PBE predicts that the (111) facet of Ag₃Hg (Pm3̄m) (t_film = 7.1 Å) (remark: doubtful: it includes the strain energy of another functional's geometry) has a surface energy of 0.41 J/m². PBEsol gives HgTe (F4̄3m) (remark: doubtful) a shear modulus (Hill average) of 12.29 GPa, a Young's modulus (Hill average) of 33.60 GPa, an elastic constant C11 of 50.90 GPa, an elastic constant C12 of 37.63 GPa, an elastic constant C44 of 18.56 GPa and a Poisson's ratio (Hill average) of 0.367. Experimentally, it has a shear modulus of 14.7 GPa, a Young's modulus of 39.4 GPa (290 K, Hill average from single-crystal stiffnesses), a C11 of 53.86 GPa (single crystal, 290 K, ultrasonic), a C12 of 38.1 GPa (zincblende, 290 K), a C44 of 21.1 GPa (single crystal) and a Poisson's ratio of 0.35 (290 K, Hill average from single-crystal stiffnesses).